DFT results

crystal; symmetry; case; functional; remark; result; experimental value
AlGaN4Sc2; No. 10; -; PET-OMAD-S (machine-learned potential); without LO-TO splitting; highest Γ-point phonon frequency 660 cm-1; -
C3Ge3Si4Sn2; No. 156; -; PET-OMat-S (machine-learned potential); doubtful: it includes the strain energy of another functional's geometry; formation energy from the elements 0.41 eV/atom; -
Pd2Ni2GeSi3; Pm; +3% biaxial strain in the (001) plane; DFT (PBEsol); -; "cell parameter a 5.563 Å; b 3.523 Å; c 5.683 Å; mass density 7.262 g/cm³; mean nearest-neighbour (NN) spacing 2.361 Å; distance from palladium to the closest atom in its first coordination shell 2.344 Å"; -
trigonal Te; No. 154; -; DFT (r2SCAN); -; "elastic constant C33 60.25 GPa; elastic constant C44 23.95 GPa; Poisson's ratio ν_H in the Hill approximation 0.218; longitudinal acoustic velocity (polycrystalline average) 2.320 km s⁻¹; polycrystalline transverse sound velocity 1.393 km s⁻¹; Debye temperature from elastic constants 138.7 K"; C33 = 71 GPa (single crystal), C44 = 31 GPa, Poisson's ratio = 0.33 (hexagonal), longitudinal speed of sound = 2610 m/s, transverse speed of sound = 1.41 km/s (polycrystal, 98% dense, ultrasonic pulse-echo), Debye temperature = 153 K (low-temperature value)
Ge3Ni4Si; No. 6; [001], [010] shear strain component = +1.2%; AM05+SOC; -; mean density of states in a window of roughly ±0.2 eV centred on E_F 0.285 states/eV per atom; -
Sc3YIn2Ga3N9; P31m; -1% uniaxial strain along [1-100]; DFT (PBEsol); -; average strain perpendicular to the loading direction 0.307 %; -
Hf2Se8TaZr; No. 10; +1% strain along [010], no Poisson relaxation; DFT (r2SCAN); doubtful; mean density of states in a window of roughly ±0.4 eV centred on E_F 0.246 states/eV per atom; -
Ba2CaO6W; No. 87; -; vdW-DF; doubtful; hole effective mass (harmonic mean over directions) 2.425 mₑ; -